According to r2SCAN, Pd$_{4}$Au$_{3}$In$_{4}$ [Immm] has a volume-normalised absorption cross-section of a small spherical particle in water over 400–700 nm of 23 μm²/μm³ and a volume-normalised absorption cross-section of a small spherical particle in water over 700–1350 nm of 3.8 μm²/μm³.

According to r²SCAN+rVV10, SrCaY4S8 [R3m] has an in-plane (ab) hole effective mass of 2.9 m_0 and a hole eff. mass (c direction) of 0.96 m_0.

In the lab, Sr3Co2O6 (R-3c) shows a saturation moment per atom of 0.4091 μB (powder, in a saturating field, SQUID magnetometry). According to r²SCAN+U, Sr$_{3}$Co$_{2}$O$_{6}$ [C2] has a net magnetization of 0.00 μB per atom.

At the r2SCAN level, CoRuIr3 [C2/m] shows a B$_{0}$ of 325 GPa.

According to r²SCAN+U, Li$_{3}$MnAsO$_{6}$ [C2] has a splitting between the top valence band and the next same-spin band of 0.06 eV.

At the r2SCAN level, Ba2ZnB2S6 [C2/m] shows an electron effective mass m$_{e}$* along the b direction of 0.31 m_0, an electron effective mass in a direction tilted 9 degrees from the a axis of 1.5 m_0 and an electron effective mass in a direction tilted 9 degrees from the perpendicular to the ab plane of 2.5 m_0.

According to r²SCAN + SOC, NaTlHgF$_{6}$ [P4$_{2}$nm] has a valence-band spin splitting of 5 meV and a spin splitting of the conduction band of 0.00 meV.

At the r2SCAN level, FrAl(SO$_{4}$)$_{2}$ [P-3] shows a formation energy per atom of -2.05 eV per atom.

At the r2SCAN level, HfMnGe [I4/mmm] shows an average Bader volume of Hf of 15.3 Å³, an average Bader volume of Mn of 13.3 Å³ and an average Bader volume of Ge of 21.7 Å³.

At the r2SCAN level, Li$_{2}$Be$_{2}$S$_{3}$ [C2/c] shows a calculated bandgap of 4.26 eV.

At the r2SCAN level, InTi5Se8 [C2/m] shows a net magnetization of 0.28 μB per atom.

According to r²SCAN+rVV10 shifted to the HSE06 gap, Tl$_{2}$CdSnSe$_{4}$ [I-42m] has a n$_{∞}$ of 2.95, an ε$_{inf}$ of 8.70, a real refractive index (589 nm) of 3.52, a long-wavelength refractive-index anisotropy of 0.110, a birefringence Δn at 589 nm of 0.091 and an absorption threshold for vertical transitions at α = 1 μm⁻¹ of 2.12 eV.

According to r2SCAN, La2AuZn [Fm-3m] has a L* (CIELAB colour) of 83, an a* of -9, a b* coordinate in CIELAB colour space of 5 and a CIE 1976 a,b chroma of 10.

According to r2SCAN, the 193Ir Mössbauer effect in TiNi$_{4}$Ir [C2/m] has an isomer shift (IS) at the Ir site relative to Ir metal of 1.27 mm/s.

According to r²SCAN shifted to the HSE06 gap, Na$_{2}$PbF$_{6}$ [P-31m] has an ordinary index n$_{o}$ at 589 nm (E ⊥ c) of 1.49 and a refractive index along the c axis at 589 nm of 1.48.

According to r²SCAN+U, Fe$_{6}$OF$_{11}$ [Cm] has a m(O) of 0.24 μB.

According to r²SCAN+rVV10, LiNb$_{2}$Cl$_{6}$ [C2/m] has a net magnetization of 0.00 μB per atom.

According to r2SCAN, La4Rh3Au [Pmm2] has an interband contribution to ε$_{2}$ at 3 eV of 16 and an interband contribution to ε$_{2}$ at 5 eV of 7.6.

At the r2SCAN level, Sr$_{2}$ZnRhO$_{6}$ [P2$_{1}$/c] shows an electron DOS mass m$_{de}$ of 2.3 m_0, an effective density of states at the conduction band edge at 300 K of 8.5e+19 per cm³, an energy difference from the first conduction band to the next with the same spin of 0.15 eV, a hole effective mass m$_{p}$* of 3.2 m_0, a hole DOS effective mass of 3.9 m_0 and a VB effective density of states at 300 K of 2e+20 per cm³.

At the r2SCAN level, ScZrFeNi [F-43m] shows a net magnetization of 0.28 μB per atom.

At the r2SCAN level, Zr$_{2}$AlGe [P2$_{1}$/m] shows an elastic tensor component C$_{46}$ of 27.6 GPa.

At the r²SCAN+U+rVV10 level, NaAg$_{2}$MnBr$_{6}$ [R3] shows a calculated bandgap of 0.00 eV.

According to r2SCAN, Zr$_{4}$Ir$_{3}$Pd [Pm] has an interband contribution to ε$_{2}$ at 3 eV of 20 and an interband contribution to ε$_{2}$ at 5 eV of 14.

At the r2SCAN level, Tb2FeC4 [Ibam] shows a Tb-5d N(E$_{F}$) per eV per Tb atom of 0.035, a Fe-3d N(E$_{F}$) per eV per Fe atom of 0.11 and a C-2p N(E$_{F}$) per eV per C atom of 0.021.